Simulation summary

ZrTiO4 (P-4m2), at 2 GPa
functional: RPBE
calculated lowest direct bandgap: 2.465 eV
experiment: ZrTiO4 (alloy, Pbcn) at ambient pressure: band gap 3.65 eV (diffuse reflectance at room temperature)

HfZrTi₂O₈ (No. 12), -2.25% uniaxial strain along [001]
functional: PBEsol
calculated lowest direct bandgap: 2.112 eV

BeTeO₄ (No. 82), +5.4% shear strain between [100] and [001]
functional: GW (G0W0 from PBE)
calculated lowest direct bandgap: 5.784 eV

ordered W₀.₅Mo₀.₅S₂ (No. 187), +2% uniaxial strain along [11-20], other dimensions held
functional: GFN1-xTB (tight binding)
remark: doubtful: it relaxed to a cell whose proportions differ from the given one's by over 8%
calculated lowest direct bandgap: 1.000 eV
experiment: unstrained W0.5Mo0.5S2 (alloy, 2H, P63/mmc): smallest direct gap 1.94 eV (80 K, reflectance spectroscopy)

calcite LuBO₃ (No. 167), +2% biaxial strain in the (0001) plane, other dimensions held
functional: r2SCAN+D3(BJ)
calculated lowest direct bandgap: 5.930 eV

Ta₂O₅ (No. 55)
functional: r²SCAN
calculated lowest direct bandgap: 3.362 eV
experiment: Ta2O5 (Amm2): band gap 4.0 eV (powder, diffuse reflectance)

vacancy-ordered double perovskite K₂SnBr₆ (No. 225), on the lattice of K2SeBr6
functional: PBE0@PBE
calculated lowest direct bandgap: 2.895 eV

YScAlN₃ (No. 156)
functional: GW (G0W0 from LDA)
calculated lowest direct bandgap: 2.373 eV

wurtzite MgO
functional: GLLB-SC
calculated lowest direct bandgap: 6.930 eV
experiment: MgO (Fm-3m): band gap 7.67 eV (ground-state structure, not zinc-blende)

BaBrI (F-43m), at 2 GPa
functional: HSE06
calculated lowest direct bandgap: 5.183 eV
experiment: BaBrI (Pnma) at ambient pressure: optical gap 5.3 eV (78 K)

cubic BaTiO₃, -1.2% biaxial strain in the (111) plane
functional: GW (G0W0 from PBEsol)
calculated lowest direct bandgap: 3.224 eV
experiment: unstrained BaTiO3 (Pm-3m): band gap 3.41 eV (thermal gap from high-temperature equilibrium conductivity (above 600 C), conductivity minimum vs PO2)

SnZn₂S₃ (No. 156)
functional: PBEsol
calculated lowest direct bandgap: 0.906 eV